DFT results

| Formula | Space group | System | Theory | Result | observed |
|---|---|---|---|---|---|
| K2Zn2As2Br | I4/mmm | (001) surface | DFT-r2SCAN | vacuum work function 5.5 eV | - |
| InCo4Ge3 | R3, #146 | - | DFT-r2SCAN | incompressibility 155 GPa | - |
| SnBe2SiP4 | P-4m2, #115 | - | DFT-r2SCAN | density 3.28 g/cc; decomposition energy ΔEd (compound minus competing phases) 35 meV per atom; cohesive energy 3.98 eV per atom | - |
| osmium disilicide (OsSi2) | Cmce, #64 | - | DFT-r2SCAN | density 9.66 g/cc; decomposition energy ΔEd (compound minus competing phases) -105 meV per atom; cohesive energy 6.30 eV per atom | density = 9.66 g/cm³ (orthorhombic) |
| Th12Rb24Se37 | P1, #1 | - | DFT-HSE06 | calculated energy band gap 3.0 eV | - |
| IrRuMoB6 | Ama2, #40 | - | DFT-r2SCAN | magnetic moment 0.0 μ_B/atom | - |
| IrOs11Si12 | P1, #1 | - | r2SCAN, quasi-harmonic to first order | average linear CTE at room temperature (r2SCAN) 3.8 ppm/K; linear thermal expansivity α averaged from 300 K to 1000 K using the r2SCAN meta-GGA 4.1 ppm/K; average Grüneisen parameter at room temperature (r2SCAN) 0.88; thermal pressure coefficient αK_T at room temperature calculated with r²SCAN 2.37 MPa/K | - |
| YSiHBrF3 | P2/m, #10 | - | DFT-HSE06 | calculated energy band gap 3.2 eV | - |
| Lu4Ba3O9 | R3, #146 | - | DFT-r2SCAN | volume 16 Å³ per atom | volume = 16.24 Å³/atom (diffraction) |
| Sc3C4 | I4/m, #87 | (110) surface | DFT-r2SCAN | E_surf 1.5 J/m2 | - |
| MnMg4Te4S | I-4, #82 | - | r2SCAN+rVV10 | minimum optical phonon frequency at q = 0 62 cm⁻¹ | - |
| In3YNd2O9 | P63cm, #185 | - | r2SCAN+rVV10 | density 6.56 g/cc; decomposition energy ΔEd (compound minus competing phases) 14 meV per atom | - |
| W2VB6 | R-3m, #166 | gap: HSE06, wavelength: 248, period: 100, width: 30, height: 150 | Meep, on r2SCAN | 248 nm extinction ratio as a wire-grid polarizer 40.2 dB; wire-grid transmittance T at λ = 248 nm 42 % | - |
| Ta3MgO8 | Immm, #71 | - | DFT-r2SCAN | minimum plasma frequency over polarization directions 0.99 eV; second-largest principal plasma energy ħω_p as a fraction of the largest 0.86; solar absorptivity of a planar surface 82 %; visible light transmission (VLT) at 10 nm film thickness 95 %; quasi-static Q_LSPR (−ε1/ε2) at 633 nm 0.00; power reflection coefficient at 633 nm 9 % | - |
| Li2VO2 | P-3m1 | - | DFT-r2SCAN | volume 9 Å³ per atom | - |
| Re3Ru2OsB9 | P3m1 | - | Meep, on r2SCAN | 248 nm extinction ratio as a wire-grid polarizer 40.3 dB; wire-grid transmittance T at λ = 248 nm 40 % | - |
| SnInCa | P63/mmc, #194 | (0001) surface | DFT-PBEsol | E_surf 0.6 J/m2 | - |
| Pd3CaO6 | Cmmm, #65 | - | DFT-r2SCAN | r2SCAN full-QHA average linear CTE at room temperature 6.6 ppm/K; absolute ratio of negative- to positive-Grüneisen mode contributions to thermal expansion at room temperature, calculated with r²SCAN 1 %; lattice heat conductivity over linear thermal expansivity (λ_lat/α) at room temperature with the r2SCAN functional 6.32 MW/m | - |
| Y4CoAl3W4O24 | P1 | - | r2SCAN+rVV10 | volume 11 Å³ per atom | - |
| Bi4Te3S3 | R3m, #160 | (10-17) surface | r2SCAN+rVV10 | E_surf 0.5 J/m2 | - |
| Ti5Sc2Ge2N10 | P2/m, #10 | (001) surface | r2SCAN+rVV10 | vacuum work function 5.3 eV | - |
| Cs2AgGaBr4Cl2 | I4/mmm | - | r2SCAN+rVV10 | volume 29 Å³ per atom | - |
| marcasite-type osmium diphosphide | - | - | DFT-r2SCAN | formation enthalpy -0.6 eV per atom | formation enthalpy = -33 kcal/mol (298 K) |
| aluminum antimonide (AlSb) | - | - | a learned potential, quasi-harmonic to first order, on a structure that the potential relaxed and DFT didn't | orientationally averaged coefficient of linear thermal expansion α at room temperature from a machine-learned interatomic potential 4.3 ppm/K; MLIP-predicted mean CLTE, 300 K to 1000 K 4.9 ppm/K; thermodynamic Grüneisen parameter at room temperature computed with a machine-learned interatomic potential 0.58; thermal pressure coefficient at room temperature from a machine-learning potential 0.75 MPa/K; αa(300 K) from a machine-learned interatomic potential 4.3 ppm/K; linear thermal expansion coefficient along the b axis at room temperature from a machine-learned potential 4.3 ppm/K | linear thermal expansion coefficient = 4.88 10⁻⁶/K (zincblende), Grüneisen parameter = 0.6 (high-temperature value, thermal expansion), linear thermal expansion coefficient = 3.7 10⁻⁶/K (zincblende, 300 K) |